Computed values

r2SCAN meta-GGA predicts that a sheet of Nb2Se3Te (+3% biaxial strain in its plane) has a calculated band gap of 0.0 eV.
HSE06@PBE predicts that tetragonal In2AlAs3 in I-4m2 (-3.6% (110) biaxial strain, out-of-plane dimension fixed) has a calculated band gap of 1.1 eV.
HSE06 hybrid DFT gives a sheet of VBr3 (+0.5% biaxial strain in its plane) a calculated band gap of 2.3 eV.
GFN1-xTB (tight binding) predicts that orthorhombic NbW3Se8 in Imm2 (under +1.5% shear between [001] and [010]) has a calculated band gap of 0.0 eV.
rev-vdW-DF2 gives trigonal WSSe in P-3m1 a calculated band gap of 0.8 eV. When WSSe (P3m1) is measured, the optical gap is 1.89 eV (film, 1 layer, 4 K, reflectance contrast and photoluminescence).
DFT (PBEsol) gives monoclinic Sn2GeSiN4 in Cm a calculated band gap of 0.6 eV.
DFT (PBE) gives hexagonal ScFe5 in P6/mmm (at 6 GPa) a calculated band gap of 0.0 eV.
RPBE predicts that monoclinic Na3PS2Se2 in Cc (Cc-type ordering) (remark: doubtful: the cells may differ in a second way, such as a distortion that only some of them made, so their differences needn't come from the stated change) has a calculated band gap of 1.6 eV.
GFN1-xTB (tight binding) predicts that monoclinic HfTaSi8C10 in Cm has a calculated band gap of 0.0 eV.
GW (G₀W₀@PBE) predicts that trigonal InGaP2 in P3m1 (at 6 GPa) has a calculated band gap of 1.6 eV. In the lab, In0.5Ga0.5P (alloy) at ambient pressure shows a band gap of 1.99 eV (13 K, direct).
HSEsol predicts that rhombohedral BaB2ZrO6 in R-3 has a calculated band gap of 6.1 eV.
DFT (PBEsol) gives Nb2CN in Pmmm (Pmmm order) a calculated band gap of 0.0 eV.
HSE06@PBE gives monoclinic K2SnGeCl6 in Pm (-1.5% biaxial strain parallel to (100)) a calculated band gap of 3.9 eV.
HSE06@PBE predicts that Ag2TaNbO6 in P4/m has a calculated band gap of 3.3 eV.
r2SCAN meta-GGA gives a free-standing 2D crystal of vanadium(IV) sulfide (isotropic in-plane strain of +2.4%) a calculated band gap of 0.0 eV.
HSEsol predicts that tetragonal BNT in P4mm has a calculated band gap of 3.7 eV. Experimentally, Bi0.5Na0.5TiO3 (rhombohedral perovskite, R3c) has a band gap of 3.3 eV.
DFT (PBEsol) gives rhombohedral Zr2Ti2CN3 in R-3m (+1.5% (0001) biaxial strain, out-of-plane dimension fixed) a calculated band gap of 0.0 eV.
DFT (PBEsol) gives InGaO3 in R3c (+4.5% uniaxial strain along [0001]) a calculated band gap of 1.5 eV. Experimentally, unstrained InGaO3 (β-Ga2O3 type, C2/m) has a band gap of 3.3 eV (approximate).
PBE+SOC predicts that a free-standing 2D crystal of tungsten(IV) sulfide (isotropic in-plane strain of -2%) has a calculated band gap of 1.6 eV.
PBE+D3(BJ) gives hexagonal titanium(IV) selenide in P6_3/mmc (at 2 GPa) a calculated band gap of 0.0 eV. When TiSe2 (1T, normal state (1x1x1), P-3m1) at ambient pressure is measured, the band gap is 0.08 eV (300 K, ARPES).
HSEsol predicts that monoclinic zirconium(IV) selenide in P2_1/c has a calculated band gap of 0.9 eV. As measured, ZrSe2 (phase not stated) has a band gap of 1.2 eV (single crystal, 298 K, indirect, E perpendicular to c, optical transmission).
TPSS gives orthorhombic PbBi2TiO6 in Pmm2 a calculated band gap of 1.6 eV.
DFT (PBEsol) gives LiLaVAs2 in Pmmm (+1.2% biaxial strain in the (100) plane) a calculated band gap of 0.0 eV.
GFN1-xTB (tight binding) gives monoclinic Mo2CoS4 in C2/m (+2% biaxial strain parallel to (010)) a calculated band gap of 0.0 eV.
WC predicts that monoclinic YSc2N3 in C2/m (+1.5% (001) biaxial strain, out-of-plane dimension fixed) has a calculated band gap of 0.0 eV.
DFT (PBE) gives orthorhombic LaLuAl2O6 in Imm2 a calculated band gap of 4.5 eV.
PBE+D3(BJ) gives orthorhombic NbWMo2S8 in Imm2 (+1% (010) biaxial strain, out-of-plane dimension fixed) a calculated band gap of 0.0 eV.
DFT (PBEsol) predicts that cubic Tl2TeCl6 in Fm-3m (-0.75% biaxial strain parallel to (001)) has a calculated band gap of 2.1 eV.
DFT (PBE) gives orthorhombic GaAl4P5 in Imm2 (-1% uniaxial strain parallel to [010]) a calculated band gap of 1.6 eV.
DFT (PBE) predicts that orthorhombic Pt2GaSb in Pmn2_1 (+2.4% biaxial strain parallel to (001)) has a calculated band gap of 0.0 eV.
DFT-LDA predicts that orthorhombic Pb2Sn2S2TeSe in Pmm2 (+2% biaxial strain parallel to (001)) has a calculated band gap of 0.0 eV.
HSE06 hybrid DFT gives tetragonal CaRuO2Se in P4/mmm (at 15 GPa) a calculated band gap of 0.0 eV.